Rb5ErHfMo6O24 (R-3c, No. 167); DFT (r2SCAN); mean atomic volume 18 A^3/atom
Ge3AsTe6 (P21/m, No. 11); hybrid DFT (HSE06); computed E_g (with SOC) 0.00 eV
TaNb3Ga2 (Cmmm, No. 65); DFT (r2SCAN) (remark: metallic, and in good metals electrons carry most of the heat); Pugh's ratio B/G 3.25; v_l 4.99 km/s; shear wave velocity 2.33 km/s; average sound velocity 2.63 km/s; T_Debye 305 K; minimum lattice contribution to the thermal conductivity 0.82 W/(m K)
HfV4Mo5 (P4/mmm); DFT (r2SCAN); free-carrier plasma frequency 6.24 eV; RMS Fermi velocity 5.11 ×10⁵ m/s; ρ_0 × λ 7.09 ×10⁻¹⁶ Ω m²; minimum plasma frequency 4.70 eV; maximum plasma frequency 6.88 eV; resistivity × MFP along the best axis 5.82 ×10⁻¹⁶ Ω m²
Y4NiRh (C2/c, No. 15); DFT (r2SCAN); unscreened Drude plasma frequency ħω_p 2.43 eV; lowest unscreened intraband plasma energy over electric-field directions 1.70 eV; lowest plasmon energy 11.91 eV; −Re(ε)/Im(ε) at a wavelength of 633 nm 0.03; total solar absorptance of an opaque surface 44 %; luminous transmittance T_lum for a 10 nm thin film 32 %
Pb2Ti3O8 (C2/m, No. 12); r²SCAN+rVV10; CBM effective mass 1.70 m₀
La2In8Sn (P4/mmm, No. 123); DFT (r2SCAN); CIELAB lightness L* 88; CIELAB a* 0.00; CIELAB b* 2; C* 2
Ba6PtAs2N (P21/c, No. 14); r²SCAN+rVV10; density of states at the Fermi energy including spin-orbit interaction 0.10 per eV per atom
tetragonal BaZn2As2; hybrid DFT (HSE06); computed energy gap 0.3 eV [observed: band gap = 0.23 eV (tetragonal ThCr2Si2-type (beta), ceramic, four-probe dc conductivity)]
RbLiUSe3 (Cmcm, No. 63); hybrid DFT (HSE06); computed E_g^dir 2.55 eV
Mg3CdTe4 (P-4m2, No. 115); GW (G0W0@r²SCAN); computed energy gap 3.4 eV [observed: Mg3CdTe4 (alloy, F-43m): band gap = 2.8 eV (film)]
La2Ga2Te (R-3m, No. 166); r²SCAN+rVV10; unscreened Drude plasma frequency ħω_p 2.19 eV; lowest unscreened intraband plasma energy over electric-field directions 2.06 eV; lowest plasmon energy 13.74 eV; total solar absorptance of an opaque surface 55 %; luminous transmittance T_lum for a 10 nm thin film 31 %; width of the hyperbolic region 0.00 eV